Computed values

SrLaGaReO6 in R3 was studied in HSE06 hybrid DFT, where its calculated E_g (direct) equals 2.67 eV, its calculated density equals 7.94 g cm⁻³ and its energy above the lowest-energy combination of other phases equals 68 meV/atom.
PdGaF7 in C2 was studied in r2SCAN+rVV10, where its calculated E_g (direct) equals 1.41 eV.
Within r2SCAN meta-GGA, La3CuO4N in C2/m is found to have a calculated density of 6.78 g cm⁻³ and an E_coh per atom of 6.20 eV atom⁻¹.
Ag3ScZrTe5 in C2221 was studied in r2SCAN+rVV10, where its volume equals 26.1 Å³/atom.
Within r2SCAN meta-GGA, RbFeSe2 in C2/c is found to have a shear modulus G of 12 GPa and an elastic modulus of 30 GPa.
Within r2SCAN+rVV10, TiGeNbTe4 in P-1 is found to have a volume of 26.3 Å³/atom.
Within r2SCAN meta-GGA, BeIn2GeSb4 in I-4 is found to have a bulk modulus B of 50 GPa.
Within HSE06 hybrid DFT, Na2TeI6 in P312 is found to have a calculated band gap of 2.65 eV.
ScTa6Ge in Cmcm (compare: mixture) was studied in BEEF-vdW against the same mixture relaxed again, where its reaction energy for formation from competing phases with the BEEF-vdW functional equals 31 meV/atom.
Within r2SCAN+rVV10, Pd2O(SO4) in I41/a is found to have a calculated density of 5.72 g cm⁻³, an energy above the lowest-energy combination of other phases of 25 meV/atom and an E_coh per atom of 4.23 eV atom⁻¹.
Within r2SCAN+U+rVV10, CoInTeO5 in P21 is found to have a calculated E_g (direct) of 2.58 eV.
Within r2SCAN+rVV10, InAlNbSe5 in C2/m is found to have a formation enthalpy of -0.82 eV atom⁻¹.
InVO4 in P3121 was studied in r2SCAN meta-GGA, where its volume equals 16.7 Å³/atom. In the lab, InVO4 (Cmcm) shows a volume of 13.53 Å³/atom (diffraction).
Cm6NiSbAs in P-6 was studied in r2SCAN meta-GGA, where its shear modulus G equals 31 GPa and its elastic modulus equals 79 GPa.
Fe2Al2Si3 in C2/m was studied in r2SCAN meta-GGA, where its calculated density equals 4.36 g cm⁻³, its energy above the lowest-energy combination of other phases equals 59 meV/atom, its E_coh per atom equals 4.56 eV atom⁻¹ and its density of states at the Fermi energy equals 0.40 per eV per atom.
Within r2SCAN+rVV10, BaCuScTe3 in Cmcm is found to have a shear modulus G of 26 GPa and an elastic modulus of 65 GPa.
Within DD-r2SCANH with spin-orbit coupling, SrAgCuSiSe4 in I-4 is found to have a smallest vertical gap relative to the band gap E_g, both from DD-r2SCANH of 0.45 eV.
Y9Sb7O24 in R3 was studied in r2SCAN meta-GGA, where its formation enthalpy equals -2.72 eV atom⁻¹.
Within r2SCAN meta-GGA, MnSbO4 in I41md is found to have a magnetization M of 0.67 μB per atom.
rutile MoO2 in P42/mnm was studied in r2SCAN+U, where its calculated density equals 6.13 g cm⁻³, its energy above the lowest-energy combination of other phases equals -94 meV/atom and its density of states at the Fermi energy equals 0.10 per eV per atom. In the lab, MoO2 (P21/c) shows a density of 6.47 g/cm³ (given as specific gravity).
Within r2SCAN+U, CrTiMoO6(1 1 0) surface in P-421m is found to have an adsorption energy of O of 0.35 eV.
Within an optimally tuned hybrid with spin-orbit coupling, LiTaO3 in Pnma is found to have a calculated band gap of 4.90 eV. Measurements on LiTaO3 (R3c) find a band gap of 4.7 eV.
Within r2SCAN meta-GGA, Ru3Pt3Ga in R-3m (non-spin-polarized) is found to have a formation enthalpy of -0.19 eV atom⁻¹.
Within HSE06 hybrid DFT, Ca3NbO5 in P21/c is found to have a volume of 13.1 Å³/atom.